First-principles data

Calculations on Sr3Ni2O6 in No. 139 with r2SCAN yield a maximum local moment m_max of 0.84 μ_B, a volume magnetization μ0M of 0.00 T, a magnitude of the spin polarization at the Fermi level of 0.00 % and an energy change from FM to the most stable non-FM ordering of -5 meV per magnetic atom.

When La2NiTiO6 (P21/c) is measured, the ordered moment is 2.05 μB (for Ni, 1.5 K, neutron powder diffraction). With r²SCAN+U, we obtain for La2NiTiO6 in P21/c a maximum local moment m_max of 1.69 μ_B, a volume magnetization μ0M of 0.00 T and an energy change from FM to the most stable non-FM ordering of -6 meV per magnetic atom.

With r²SCAN+U, we obtain for AgNi2SeO6 in P1 (remark: the magnetic order is undecided) a maximum local moment m_max of 1.69 μ_B, a volume magnetization μ0M of 0.11 T and an energy change from FM to the most stable non-FM ordering of -34 meV per magnetic atom.

In the lab, Li2NiW2O8 (P-1) shows an ordered moment of 1.8 μB (triclinic, for Ni, 1.5 K, neutron powder diffraction). Calculations on Li2NiW2O8 in No. 2 with r²SCAN+U yield a maximum local moment m_max of 1.71 μ_B, a volume magnetization μ0M of 0.00 T and an energy change from FM to the most stable non-FM ordering of -4 meV per magnetic atom.